Computed values

PBE+D3(BJ) gives an isolated sheet of MoSe2 an E_vac − E_VBM of 5.29 eV.
LDA gives ZnMnSeS (P3m1) (4 + 4 superlattice) a magnetic moment per atom of 1.25 Bohr magnetons per atom.
LDA gives SnSiGe2 (P-4m2) a theoretical band gap of 0.00 eV.
rVV10 predicts that rhombohedral AuBiPCl (R3m) has a ΔHf of -0.12 eV/atom.
LDA predicts that cubic AgLi2Bi (Fm-3m) has a theoretical band gap of 0.00 eV.
PBEsol gives orthorhombic PtCd2Zn (Pmm2) a near-Fermi-level density of states (DOS, window half-width ≈ 0.4 eV) of 0.342 states/eV per atom.
PBEsol predicts that cubic GaN has a V/N of 11.4 Å³/atom. When GaN (P63mc) is measured, the volume is 11.52 Å³/atom (diffraction).
HSE06@PBE predicts that monoclinic NaLiAs2Se4 (Cm) (1/1 superlattice) has a theoretical band gap of 0.90 eV.
MACE-MPA-0 (machine-learned potential) gives tetragonal LaPt2GeSi (P4/nmm) a ΔHf of -1.05 eV/atom.
SevenNet-0 (machine-learned potential) predicts that orthorhombic Cd2ZnSeSTe (Pmm2) (1/1 superlattice) has a ΔHf of -0.58 eV/atom.
HSE06 predicts that an isolated sheet of BiSbTe3 (remark: doubtful) has an E_vac − E_CBM of 4.14 eV.
MACE-MPA-0 (machine-learned potential) gives trigonal Cd2MgZnS2Se2 (P3m1) (1/1 superlattice) a polycrystalline shear modulus in the Voigt-Reuss-Hill approximation of 17.02 GPa, a polycrystalline Young's modulus (Hill) of 45.74 GPa, a C11 of 72.00 GPa, a C12 of 41.03 GPa, a C13 of 30.98 GPa and a C33 of 89.70 GPa.
r2SCAN predicts that hexagonal LuAuSn (P6_3mc) has a near-Fermi-level density of states (DOS, window half-width ≈ 0.4 eV) of 0.133 states/eV per atom.
PBE gives orthorhombic Ta2CN (Pmm2) a ΔHf of -0.72 eV/atom.
PET-OMat-S+D3(BJ) (machine-learned potential) predicts that trigonal CdZn3Se2Te2 (P3m1) has a C44 of 14.25 GPa, a Poisson's ratio (Hill) of 0.341, a polycrystalline longitudinal sound velocity of 3.643 km s⁻¹, an aggregate shear-wave velocity VS of 1.789 km s⁻¹ and a Debye temperature (elastic) of 199.6 K.
HSE06 gives an isolated sheet of InTe (2L, θ = 180°, Te atop In) an E_vac − E_VBM of 5.39 eV.
PBE gives Ruddlesden–Popper Li2SrNb2O7 (I4/mmm) a ΔHf of -2.69 eV/atom.
PBEsol predicts that LaYAl2O6 (R-3) (2 + 2 superlattice) has a ΔHf of -3.44 eV/atom.
PBEsol gives SnPbSi4Ge6 (Pmm2) (1 + 1 superlattice) a V/N of 23.8 Å³/atom.
PET-OMat-S (machine-learned potential) predicts that Hf3Zr3AlSn (R3) (1 + 1 superlattice) has a ΔHf of -0.24 eV/atom.
PBE predicts that CuAu-ordered InGaSb2 (P-4m2) has a ΔHf of -0.13 eV/atom.
revPBE+D3(BJ) predicts that monoclinic Cd4Zn2Se3S3 (Pm) (1/1 superlattice) has a hole effective mass mh* harmonically averaged over directions of 0.279 m0.
HSE03 gives a sheet of PbI2 (two layers, turned 180°, I over a deeper I) a theoretical band gap of 2.99 eV.
LDA predicts that rhombohedral Ba2CuO2Br (R-3m) has a V/N of 24.6 Å³/atom. As measured, it has a volume of 25.94 Å³/atom (diffraction).